Calculated properties

As measured, Ag (Fm-3m) has a volume of 17.06 Å³/atom (diffraction). We ran r2SCAN+rVV10 on Ag (C2/m) and found that its volume is 17.3 A^3/atom. When NaRbCsPO<sub>4</sub> (#198) is calculated with DFT-r2SCAN, the volume is 17.8 A^3/atom. When AlRe<sub>2</sub>Ge (#99) is calculated with DFT-r2SCAN, the volume is 14.2 A^3/atom. We ran DFT-r2SCAN on Cd4SeS3 (R-3m) and found that its volume is 20.9 A^3/atom. We ran r2SCAN+rVV10 on AlGaCl<sub>6</sub> (#162) and found that its volume is 22.6 A^3/atom. We ran DFT-r2SCAN on MoBeO<sub>4</sub> (#82) and found that its volume is 19.1 A^3/atom. We ran DFT-r2SCAN on Be<sub>2</sub>ZnTe<sub>3</sub> (#9) and found that its volume is 24.5 A^3/atom. Experimentally, SiS2 (I-42d) has a volume of 21.34 Å³/atom (diffraction). When SiS2 (C2/c) is calculated with r2SCAN+rVV10, the volume is 23.2 A^3/atom. When NiCs<sub>2</sub>Te<sub>2</sub>S (#1) is calculated with r2SCAN+rVV10, the volume is 34.1 A^3/atom. When TiMgCu<sub>2</sub>O<sub>4</sub> (#31) is calculated with DFT-r2SCAN, the volume is 11.9 A^3/atom. We ran DFT-r2SCAN on W<sub>3</sub>Ba<sub>4</sub>S<sub>7</sub> (#225) and found that its volume is 26.4 A^3/atom. We ran DFT-r2SCAN on Nb<sub>3</sub>LuO<sub>6</sub> (#148) and found that its volume is 14.4 A^3/atom. We ran DFT-r2SCAN on Cu<sub>9</sub>Ca<sub>2</sub>CsAs<sub>5</sub> (#187) and found that its volume is 18.0 A^3/atom. We ran DFT-r2SCAN on Ti4Pt2B9 (P3m1) and found that its volume is 9.5 A^3/atom. We ran r2SCANh on Ta<sub>6</sub>Ba<sub>4</sub>O<sub>19</sub> (#197) and found that its volume is 15.3 A^3/atom. We ran DFT-r2SCAN on Pd<sub>6</sub>Cs<sub>2</sub>B<sub>3</sub> (#147) and found that its volume is 29.6 A^3/atom. We ran DFT-r2SCAN on Ti<sub>8</sub>Hf<sub>3</sub>GdO<sub>23</sub>Cl (#1) and found that its volume is 11.9 A^3/atom. When Sr16AgAu28 (P2/m) is calculated with r2SCAN+rVV10, the volume is 25.3 A^3/atom. We ran DFT-r2SCAN on Bi6O8Te (R-3) and found that its volume is 21.6 A^3/atom. We ran DFT-PBEsol on ZnCa<sub>3</sub>O (#221) and found that its volume is 21.6 A^3/atom. When MgSrTe<sub>2</sub> (#156) is calculated with r2SCAN+rVV10, the volume is 36.0 A^3/atom. We ran DFT-r2SCAN on CaBa<sub>3</sub>Li<sub>2</sub>Si<sub>2</sub>N<sub>6</sub> (#9) and found that its volume is 16.1 A^3/atom. We ran r2SCAN+rVV10 on NiTa<sub>2</sub>S<sub>6</sub> (#36) and found that its volume is 19.3 A^3/atom. When KPaP2 (R-3m) is calculated with HSEsol, the volume is 26.8 A^3/atom. When GaAg<sub>2</sub>O<sub>3</sub> (#12) is calculated with DFT-r2SCAN, the volume is 12.3 A^3/atom. When Mg3Cd2S5 (I-4m2) is calculated with DFT-r2SCAN, the volume is 23.7 A^3/atom. We ran r2SCAN+rVV10 on Cu<sub>2</sub>CaBa<sub>2</sub>Si<sub>2</sub> (#166) and found that its volume is 28.3 A^3/atom. We ran r2SCAN+rVV10 on Bi<sub>3</sub>La<sub>2</sub>Ba<sub>2</sub> (#166) and found that its volume is 45.2 A^3/atom. We ran DFT-r2SCAN on Sc2RuSn (Fm-3m) and found that its volume is 19.1 A^3/atom. We ran r2SCAN+rVV10 on HgZn3S4 (Pmn21) and found that its volume is 20.7 A^3/atom. We ran r2SCAN+rVV10 on La<sub>3</sub>BaSbTe<sub>3</sub> (#160) and found that its volume is 36.0 A^3/atom. We ran DFT-r2SCAN on Pt<sub>3</sub>NiW<sub>2</sub> (#12) and found that its volume is 14.6 A^3/atom.